First-principles data

crystal; symmetry; case; theory; remark; electron-phonon resistivity at 300 K [micro-ohm cm]; observed
rocksalt titanium carbide; Fm3̄m; +2.4% isotropic strain within the (001) plane; PBEsol; -; 14.8; unstrained TiC (NaCl type, Fm-3m): resistivity 50 μΩ cm
L12 ScGa₃; Pm3̄m; -; PBEsol; -; 12.3; -
iridium; -; +3% (001) biaxial strain, out-of-plane dimension fixed; r2SCAN; -; 6.9; unstrained Ir (fcc, Fm-3m): resistivity 5.3 μΩ cm (273 K)
WVN₂; P6̄m2; -; PBEsol; -; 13.1; -
tin antimonide; I4mm; -; r2SCAN; -; 11.1; SnSb (alloy, R-3m): resistivity 28 μΩ cm (295 K, four-probe)
CaRu₂P₂; I4/mmm; -; PBEsol; -; 15.5; -
famatinite (Cu₃SbS₄); -; +1.5% shear deformation between [110] and [001]; PBEsol; doubtful; 78.7; -
AlB2-type ZrB2; P6/mmm; -; PBEsol; -; 4.8; resistivity 9.2 μΩ cm (AlB2 type, 293 K)